First-principles data

| Crystal | Case | Method | Remark | Formation energy [eV/atom] | experimental value |
|---|---|---|---|---|---|
| L12 FePd3 | ferromagnetic | RPA@PBEsol | doubtful: it includes the strain energy of another functional's geometry | -0.21 | FePd3 (Pm-3m): formation enthalpy = -63.99 kJ/mol, or -0.1658 eV/atom (high-temperature direct synthesis calorimetry) |